* Zr2TeSe3 [Cm]: HSE06 hybrid DFT cell volume per atom 22.5 Å3/atom
* WPd3 [Fmmm]: SOGGA cell volume per atom 14.4 Å3/atom
* BeZn3SeTe3 [Cm]: SG4 cell volume per atom 24.9 Å3/atom
* La5SiTe4 [I4/m]: DFT (PBEsol) cell volume per atom 32.0 Å3/atom
* PdNiSn2 [P-3m1]: MACE-MPA-0 (machine-learned potential) cell volume per atom 19.2 Å3/atom
* PdGa [P213]: DFT (PBEsol) cell volume per atom 14.5 Å3/atom; vs observed: volume = 14.68 Å³/atom (295 K, diffraction)
* Pt5In2Ga [Pbam]: r2SCAN meta-GGA cell volume per atom 16.3 Å3/atom
* CsNaPH [P3m1]: r²SCAN+D3(BJ) cell volume per atom 26.7 Å3/atom
* Sr2As3P3 [Cm]: r2SCAN meta-GGA cell volume per atom 23.9 Å3/atom
* Ti2PtAl3 [P63/mmc]: DFT (PBEsol) cell volume per atom 15.4 Å3/atom
* Mg2HgZn2Te5 [Imm2]: PET-MAD-S 1.6 (machine-learned potential) cell volume per atom 31.8 Å3/atom
* BaSr3Ni2H8 [Amm2]: vdW-DF3-opt2 cell volume per atom 14.7 Å3/atom
* Ta2WPt [Ama2]: r2SCAN meta-GGA cell volume per atom 16.8 Å3/atom
* BaSrAgB2S6 [Cm]: r2SCAN meta-GGA cell volume per atom 22.5 Å3/atom
* IrP2 [P21/c]: PET-OMAD-S (machine-learned potential) cell volume per atom 15.1 Å3/atom
* Yb3Co [Pnma]: r2SCAN meta-GGA cell volume per atom 25.0 Å3/atom
* L12 ZrAl3 [Pm-3m]: PET-OMat-S (machine-learned potential) cell volume per atom 17.3 Å3/atom; vs observed: ZrAl3 (I4/mmm): volume = 17.26 Å³/atom (diffraction)
* V12Ga2NiPd [Fm-3]: r2SCAN meta-GGA cell volume per atom 13.3 Å3/atom
* Pb3Zn2S2Te3 [Cm]: r2SCAN meta-GGA cell volume per atom 31.4 Å3/atom
* Mg6ZnHgSe6Te2 [Cm]: DFT (PBEsol) cell volume per atom 27.5 Å3/atom
* Zr6Ga2Al [P-62m]: PET-OMAD-S (machine-learned potential) cell volume per atom 20.3 Å3/atom
* CoMg2In2 [P4/mmm]: mBEEF cell volume per atom 22.5 Å3/atom
* AgHgSCl [Pmma]: PET-OMat-S (machine-learned potential) cell volume per atom 27.2 Å3/atom
* Hf8Ni4AsP3 [Cm]: MACE-MPA-0 (machine-learned potential) cell volume per atom 16.4 Å3/atom